GeSiN₂O(010) surface in Cc, monoclinic, 5.7 Å film | HSE06@PBE | conduction band minimum below the vacuum level: 4.0 eV
Pb₂SSe(100) surface in P4/nmm, tetragonal, 8.5 Å film | DFT-PBEsol | conduction band minimum below the vacuum level: 3.5 eV
NbHfNO₃(100) surface in P2₁, monoclinic, 5.0 Å film | DFT-r2SCAN | conduction band minimum below the vacuum level: 4.5 eV
PbBr2 in Pnma, sheet, 2 layers | HSE06@PBE | conduction band minimum below the vacuum level: 4.0 eV
rhombohedral bismuth triiodide, ultrathin sheet, 2 layers | revTPSS | conduction band minimum below the vacuum level: 3.9 eV
AlSe in C2/m, sheet, 5 layers | DFT (LDA) | conduction band minimum below the vacuum level: 3.9 eV
TiSc₂SiO₇(010) surface in Cm, monoclinic, 4.3 Å film | DFT-r2SCAN | conduction band minimum below the vacuum level: 1.8 eV
chalcopyrite copper gallium diselenide(110) surface in I4̄2d, tetragonal, 7.9 Å film | DFT-PBEsol | conduction band minimum below the vacuum level: 4.0 eV; vs experimental value: CuGaSe2 (I-42d): electron affinity = 4 eV
α-tin monosulfide(110) surface in Pnma, orthorhombic, 5.7 Å film | rev-vdW-DF2 | conduction band minimum below the vacuum level: 4.5 eV; vs experimental value: SnS (Pnma): electron affinity = 3.65 eV (single crystal, 300 K, XPS and IPES)
GeSi₂C₂Sn(100) surface in I4̄m2, tetragonal, 3.5 Å film | DFT-r2SCAN | conduction band minimum below the vacuum level: 3.6 eV
CuPt-ordered Ga2PAs in R3m, (11-20) surface, 8.0 Å film | DFT-r2SCAN | conduction band minimum below the vacuum level: 4.0 eV
HfS2 in P63/mmc, sheet, 2 layers | rVV10 | conduction band minimum below the vacuum level: 6.0 eV
SnGeSTe in Cm, (010) surface, 8.4 Å film | HSE06@PBE | conduction band minimum below the vacuum level: 3.7 eV
BiSb₃O₂S₄, ultrathin sheet | DFT-r2SCAN (remark: doubtful) | conduction band minimum below the vacuum level: 3.5 eV
LiNbO3, (0001) film, about 9 Å thick, with K for the outermost Li | HSE06@PBE | conduction band minimum below the vacuum level: 0.4 eV
TiO2 in P6222, (10-11) surface, 3.9 Å film | DFT-r2SCAN | conduction band minimum below the vacuum level: 4.7 eV; vs experimental value: TiO2 (phase not stated): electron affinity = 4.1 eV (from conduction band minimum versus vacuum)
Ge4H, sheet | DFT-PBE | conduction band minimum below the vacuum level: 4.2 eV
AlGa₂InP₄(010) surface in Cm, monoclinic, 9.8 Å film | HSE06@PBE | conduction band minimum below the vacuum level: 3.6 eV
In₄NP₃(112̄0) surface in R3m, rhombohedral, 4.1 Å film | DFT-PBEsol | conduction band minimum below the vacuum level: 3.7 eV
rock-salt ZnO in Fm-3m, (001) surface, 10.8 Å film | HSE06@PBE | conduction band minimum below the vacuum level: 4.3 eV; vs experimental value: ZnO (P63mc): electron affinity = 4.4 eV
Mo₃WS₈ in Cm, monoclinic, ultrathin sheet, 2 layers | HSE06@PBE | conduction band minimum below the vacuum level: 3.8 eV
Ag₂ReCl₆ in R3̄, rhombohedral, ultrathin sheet, 2 layers | rev-vdW-DF2 | conduction band minimum below the vacuum level: 5.7 eV
GaInN₂, (112̄0)-oriented film, about 8 Å thick (on the ordered crystal's own axes) | DFT-PBE | conduction band minimum below the vacuum level: 4.6 eV
orthorhombic germanium monosulfide in Pnma, orthorhombic, ultrathin sheet, 4 layers | HSE06@PBE | conduction band minimum below the vacuum level: 3.3 eV; vs experimental value: GeS (Pnma): electron affinity = 4.11 eV (photoemission ionisation energy minus band gap)